According to GGA-PBEsol, GaBAs2 in P3m1, No. 156 has an average volume per atom of 18 Å^3/atom.
According to GGA-PBEsol, Pb2BiNbO6 in P4/mmm has an average volume per atom of 15 Å^3/atom.
At the GGA-PBE level, 15R-ZnS in R3m (-2% biaxial strain in the (0001) plane) shows an average volume per atom of 20 Å^3/atom. Experimentally, unstrained ZnS (15-layer polytype, R3m) has a volume of 19.85 Å³/atom (diffraction).
At the GGA-PBEsol level, argutite (GeO2) (at 4 GPa) shows an average volume per atom of 9 Å^3/atom. Experimentally, GeO2 (P42/mnm) at ambient pressure has a volume of 9.23 Å³/atom (diffraction).
At the PET-OMat-S (machine-learned potential) level, RhCo3 in P-6m2, No. 187 shows an average volume per atom of 12 Å^3/atom.
According to r²SCAN+D3(BJ), Mo3ReS4Se4 in Pm, No. 6 (+1.2% biaxial strain in the (001) plane) has an average volume per atom of 19 Å^3/atom.
At the PET-OMAD-S (machine-learned potential) level, shandite-type Ni3Tl2S2 shows an average volume per atom of 17 Å^3/atom.
At the rVV10 level, SnZnO2 in P4mm, No. 99 (at 1.5 GPa) shows an average volume per atom of 16 Å^3/atom.
At the revPBE level, ordered Cd0.8Zn0.2O in I4/m, No. 87 shows an average volume per atom of 13 Å^3/atom.
At the GGA-PBEsol level, SnSiGe2 in Cm shows an average volume per atom of 25 Å^3/atom.
At the MACE-MPA-0 (machine-learned potential) level, Ca4ZnO5 in I4/mmm, No. 139 shows an average volume per atom of 13 Å^3/atom.
At the LDA level, 2H-WTe2 shows an average volume per atom of 24 Å^3/atom.
According to rigid-ion Morse (force field), BaSrTi2O6 in P4mm, No. 99 (-1.5% biaxial strain in the (001) plane) (remark: doubtful) has an average volume per atom of 12 Å^3/atom.
At the GGA-PBE level, TiVO4 in P2_1/c, No. 14 shows an average volume per atom of 10 Å^3/atom.
According to GGA-PBE, SnPbSi6 in P-42m, No. 111 has an average volume per atom of 24 Å^3/atom.
At the rSCAN level, cubic SrZrO3 (at 4.5 GPa) shows an average volume per atom of 14 Å^3/atom. Experiment gives SrZrO3 (Pnma) at ambient pressure a volume of 13.79 Å³/atom (diffraction).
At the GGA-PBEsol level, TaWC2 in Pmm2 shows an average volume per atom of 11 Å^3/atom.
At the PET-OMat-S (machine-learned potential) level, AgBiPI in R3m, No. 160 shows an average volume per atom of 27 Å^3/atom.
At the GGA-PBEsol level, Al2TaCo3 in Cm, No. 8 shows an average volume per atom of 12 Å^3/atom.
According to LDA, CuGeAl2Se5 in P3m1 has an average volume per atom of 20 Å^3/atom.
According to SevenNet-l3i5 (machine-learned potential), cubic perovskite YRh3B (+3% biaxial strain in the (110) plane) has an average volume per atom of 15 Å^3/atom. Experiment gives unstrained YRh3B (Pm-3m) a volume of 14.44 Å³/atom (diffraction).
At the GGA-PBE level, BaTaO3 in Pm-3m, No. 221 shows an average volume per atom of 14 Å^3/atom.
At the GGA-PBE level, BiTaSe4 in Cmmm, No. 65 shows an average volume per atom of 29 Å^3/atom.
At the GGA-PBE level, ordered InP0.5As0.5 in Pca2_1, No. 29 shows an average volume per atom of 26 Å^3/atom.